Calculated properties

With DFT (PBEsol), we obtain for Zn4S2SeTe [Pmm2] (-2% biaxial strain in the (010) plane) an E_strain of 7.253 meV atom⁻¹ and a half-trace of the in-plane stress tensor (compression negative) of -2.534 GPa.
With DFT (PBEsol), we obtain for cubic In4Sb3P [No. 215] a V/N of 32.1 Å3/atom.
With DFT (PBEsol), we obtain for a free-standing 2D crystal of Al6Se5S an average distance from each atom to its closest neighbor of 2.404 angstrom, a thickness excluding van der Waals radii of 4.975 angstrom, an a of 6.392 angstrom and a mean distance between the aluminum site and the 4 closest atoms of 2.465 angstrom.
Calculations on trigonal GeSi5C6 [No. 156] (uniaxial [11-20] strain of +3%, laterally clamped) with DFT-LDA yield a conduction-band effective mass of 0.41 m0.
With DFT (PBEsol), we obtain for SnO2 [P6222] an E − E(Fddd) of 1.07 meV atom⁻¹.
Calculations on rhombohedral sodium niobate [No. 161] with PET-OMAD-S (machine-learned potential) yield a V/N of 12.0 Å3/atom. In the lab, it shows a volume of 11.93 Å³/atom (84 K, diffraction).
Calculations on orthorhombic W2Ni2CS [No. 31] with SevenNet-0 (machine-learned potential) yield a ΔH_f of 0.12 eV per atom.
Calculations on hexagonal AlB5As6 [No. 189] with rVV10 yield a V/N of 20.6 Å3/atom.